Ba2SrSi3O9 in R-3m | revTPSS | directionally averaged hole effective mass (harmonic mean) 1.826 m₀
TiNi2Si2 (1 0 0) surface in P4/nmm, d_slab = 7.1 Å | WC | density of states within about 0.2 eV of the Fermi energy 0.700 states/eV per atom
Rb9BaCu2Sb4 in P1, two solute atoms far from each other | DFT-HSE06 (remark: doubtful: it includes the strain energy of another functional's geometry) | E(pair) − E(isolated defects) -1.463 eV
PtCuAl2 in Fm-3m, neutral platinum antisite on the aluminum site (Pt(Al)), 32-site supercell, all Δμ = 0 relative to the elemental phases | TM | defect formation energy 0.2 eV
silver(I) nitrate (0 0 1) surface in P21212, d_slab = 15.3 Å | r2SCAN+SOC | specific surface energy 0.3 J/m2
Lu2BiO2 (1 0 1) surface in I4/mmm, d_slab = 10.9 Å | DFT-r2SCAN | specific surface energy 1.0 J/m2
Co3AgCu2 in P3m1 | DFT-PBEsol | polycrystalline transverse sound velocity 2.792 km/s | Debye temperature from elastic constants 407.8 K
Hf5In3 in P63/mcm, Zr substituting for Hf (8-fold site), 1 in 20 | DFT-PBEsol | ΔE_sub -0.2 eV
La2AuGe in P21/m, neutral lanthanum antisite on the gold site (La(Au)), 32-atom supercell | DFT-PBEsol | density of states within about 0.4 eV of the Fermi energy 0.939 states/eV per atom
cuprous nitride in Pm-3m, scandium incorporated on the copper sublattice (Sc(Cu)), 1 of 24 replaced | DFT-HSE06 (remark: doubtful: it includes the strain energy of another functional's geometry) | ΔE_sub -0.4 eV
PdAu2Sn3 in R-3c, gallium incorporated on the tin sublattice (Ga(Sn)), 16.7% Ga doping | DFT-r2SCAN | density of states within about 0.4 eV of the Fermi energy 0.347 states/eV per atom
Na2BaSrB2O6 in Cm | DFT-PBEsol | B_0 73 GPa
barium trisulfide (1 0 0) surface in Aea2, d_slab = 6.8 Å | DFT-HSE06 | computed band gap E_g 2.3 eV [observed: BaS3 (P-421m): band gap = 2.51 eV (nanostructure, diffuse reflectance)]
TiAuCuIn (1 1 0) surface in F-43m, d_slab = 9.0 Å | DFT-PBEsol | E_vac − E_F 4.6 eV
BeZnTe2 in Pmc21 | mBEEF | computed band gap E_g 2.1 eV
VNbO4 (0 1 0) surface in Pbcn, d_slab = 5.7 Å | WC | total magnetic moment per atom 0.3 μB/atom